DFT results

At the PBE level, Mn5O8 in C2/m (-3.6% uniaxial strain along [010]) shows a magnetic moment per atom of 0.1 μB/atom.
According to PBE, Sn2WFe in P2_1 (+2.4% biaxial strain in the (010) plane, other dimensions held) has a DOS within ~0.2 eV of EF of 0.777 states/eV per atom, a spin polarization around the Fermi energy of -40.75 %, a largest atomic spin magnetic moment of 2.296 Bohr magnetons and a mean in-plane stress σ∥ (positive = tensile) of 5.203 GPa.
According to PBEsol, Al2GaYN4 in P-42m has a V/N of 12 Å³/atom.
According to GFN1-xTB (tight binding), face-centered cubic platinum has an elastic stiffness coefficient c11 of 198.9 GPa, an elastic stiffness coefficient c12 of 190.8 GPa and an elastic stiffness coefficient c44 of -28.25 GPa. Experimentally, it has a C11 of 346.7 GPa (cubic, single crystal), a C12 of 245.8 GPa (single crystal, 300 K, inelastic X-ray scattering) and a C44 of 76.5 GPa (fcc).
At the r²SCAN level, westerveldite (iron monoarsenide) (+2.4% biaxial strain in the (010) plane) shows a magnetic moment per atom of 0.0 μB/atom.
At the GW (G0W0 from PBE) level, InS in Pnnm (+3.6% biaxial strain in the (100) plane) shows a calculated Eg of 1.7 eV. Measurements on unstrained InS (orthorhombic, Pnnm) find a band gap of 1.9 eV.
According to PBE, Pb2ZrTiO6 (lead zirconate titanate 50/50) in Pmm2 has a V/N of 14 Å³/atom.
According to PET-OMAD-S (machine-learned potential), CuLa in Pm-3m (on the lattice of LaAg) has a bulk modulus of 35 GPa.
According to SevenNet-0+D3(BJ) (machine-learned potential), Ga4TeSe3 in P3m1 (remark: without LO-TO splitting) has a highest-frequency Γ mode without LO–TO splitting of 282 cm⁻¹.
At the PBEsol level, AgLaOSe in P3m1 shows a lowest Γ-point phonon frequency excluding acoustic modes (imaginary reported as negative) of 45.44 cm⁻¹.
At the PBEsol level, AgCs3O in P6_3/mmc shows a unit-cell parameter a of 7.933 Å, a c-axis lattice parameter of 7.073 Å, a density of 4.502 g cm⁻³, an average nearest-neighbor distance ⟨dNN⟩ of 3.025 Å, a minimum first-shell distance around Cs of 2.789 Å and a longest Cs–X distance (X = first-shell neighbor) of 2.789 Å.
According to PBEsol, TiHf2GeO8 in Cm has a calculated Eg of 3.1 eV.
According to LDA, rock-salt GeTe in Fm-3m has a unit-cell parameter a of 5.867 Å, a density of 6.586 g cm⁻³ and an average nearest-neighbor distance ⟨dNN⟩ of 2.933 Å. Experimentally, GeTe (Fm-3m) has a = 6.01 Å (β, rock-salt, high-temperature phase, stable above 630-700 K) and a density of 6.19 g/cm³ (β, cubic).
At the r2SCAN+rVV10 level, Mo3WTe8 in Imm2 (+2% biaxial strain in the (010) plane) shows a unit-cell parameter a of 3.617 Å, a unit-cell parameter b of 28.12 Å, a c-axis lattice parameter of 6.266 Å, a density of 7.776 g cm⁻³, an average nearest-neighbor distance ⟨dNN⟩ of 2.738 Å and a minimum first-shell distance around Te of 2.736 Å.
At the PBEsol level, Nb3TaN4 in Pmm2 (-1.5% biaxial strain in the (001) plane) shows a V/N of 10 Å³/atom.
At the r2SCAN+rVV10 level, AlTaZrC in P-3m1 shows a DOS within ~0.4 eV of EF of 0.339 states/eV per atom.
At the r²SCAN level, Ti3Co3Ge2Si in P-6 shows a V/N of 13 Å³/atom.
According to PBEsol, TiSiO4 (titanium orthosilicate) in P2 has a unit-cell parameter a of 5.792 Å, a unit-cell parameter b of 5.313 Å, a c-axis lattice parameter of 9.206 Å, a density of 2.461 g cm⁻³, an average nearest-neighbor distance ⟨dNN⟩ of 1.683 Å and an angle between the a and c axes of the conventional cell of 90.14 deg.
According to PBEsol, HfWO4 in Cmmm has a V/N of 12 Å³/atom.
At the SevenNet-0 (machine-learned potential) level, Cu2YLaO4 in C2/m shows a bulk modulus of 104 GPa.
According to PBE, Ta2S5 in Pmm2 has a density of 5.418 g cm⁻³, an average nearest-neighbor distance ⟨dNN⟩ of 2.353 Å, a unit-cell parameter a of 4.696 Å, a unit-cell parameter b of 8.971 Å, a c-axis lattice parameter of 7.598 Å and a mean first-shell distance ⟨R⟩ for the S site of 2.429 Å.
At the PBE level, MoVTaSi6 in P2 (at 1.5 GPa) shows a DOS within ~0.2 eV of EF of 0.404 states/eV per atom.
At the optB88-vdW level, Mn2CdGeO6 in P-3m1 shows a magnetic moment per atom of 0.7 μB/atom.
At the r²SCAN level, a 2D form of InCl3 (indium trichloride) shows an electron affinity of 4.0 eV.
According to HSEsol, BaPb2Sn3O9 in P4/mmm has a calculated Eg of 2.4 eV.
At the PET-MAD-S 1.6 (machine-learned potential) level, TiSn3S8 in R-3m shows an elastic stiffness coefficient c44 of 26.41 GPa, a Poisson's ratio (Voigt–Reuss–Hill average) of 0.250, a longitudinal wave speed cL in a polycrystal of 4.592 km s⁻¹, a transverse acoustic velocity vT in polycrystalline form of 2.650 km s⁻¹ and an elastic-constant Debye temperature TD of 308.6 K.
At the PBE level, PtSr2O2S2 in Imm2 (-0.5% uniaxial strain along [001]) shows a strain energy of 0.275 meV atom⁻¹ and an applied uniaxial stress (σ > 0 for tension) of -0.778 GPa.
According to PET-OMat-S (machine-learned potential), Au2P in Fd-3m has a ΔHf of 0.6 eV per atom.
According to PBEsol, Co3Mn in P4/mmm has a V/N of 11 Å³/atom.
According to GW (G0W0 from PBE), Ge2STe in Cm (+2.4% uniaxial strain along [100]) has a calculated minimum direct band gap of 0.970 eV.
According to PBE, Mn21B6Sn2 in Fm-3m has a largest atomic spin magnetic moment of 2.230 Bohr magnetons.
At the PBEsol level, MoNiP2 in P6_3/mmc (+1.2% uniaxial strain along [0001]) shows a DOS within ~0.2 eV of EF of 0.312 states/eV per atom, a strain energy of 1.705 meV atom⁻¹ and an applied uniaxial stress (σ > 0 for tension) of 2.964 GPa.